[r2SCAN+SOC] LuPb2 (space group I4/mmm): atomic volume = 27.8 Å³/atom [measured: volume = 30.03 Å³/atom (diffraction)]
[MGGAC] NiCl2 (space group P63mc), Te substituting for Cl (site 2 of 2), 1 in 16: calculated E_gap (HOMO-LUMO) = 0.000 eV
[DFT-HSE06] Y5N (space group R-3m), point defect P_N, 1 out of 4: mean density of states in a window of roughly ±0.4 eV centred on E_F = 0.934 states/eV per atom
[DFT (LDA)] Zr5Sb3As (space group P63/mcm): mean density of states in a window of roughly ±0.4 eV centred on E_F = 0.571 states/eV per atom
[DFT-PBEsol] orthorhombic SrSnO3 (space group Pnma), In substituting for Sr, 1 in 8: calculated largest E_g near the Fermi energy = 1.644 eV, calculated E_gap (HOMO-LUMO) = 0.000 eV [measured: undoped SrSnO3 (Pnma): band gap = 4.0 eV (approximate value)]
[DFT-HSE06] HfSnSe2Te2 (space group C2/m), (010) surface, 7.7 Å film (remark: doubtful: this k-mesh is coarse for a metal): ionization energy = 5.54 eV
[DFT-HSE06] Cs4MgAsP (space group R3m): bulk modulus = 12 GPa
[DFT-PBEsol] Ti3InN (space group R-3m), point defect Pb_Ti, 1 out of 21: calculated E_gap (HOMO-LUMO) = 0.000 eV
[DFT-r2SCAN] AgIn2AsSe2 (space group I-4m2), (100) surface, 4.3 Å film: E_vac − E_CBM = 4.19 eV
[DFT (LDA)] Ti4Mo (space group P-1), point defect V_Ti⁰ (next to 4 Mo and 10 Ti), 30-atom supercell, Ti-rich conditions (remark: doubtful: it includes the strain energy of another functional's geometry): defect formation enthalpy ΔH_f = 1.26 eV
[DFT-HSE06] Rh2B (space group Pnma), (010) slab, 3.8 Å slab: calculated bandgap = 0.00 eV
[DFT-PBEsol] ScZrCu4Ga2 (space group P-6m2), (11-20) slab, 6.2 Å slab: calculated bandgap = 0.00 eV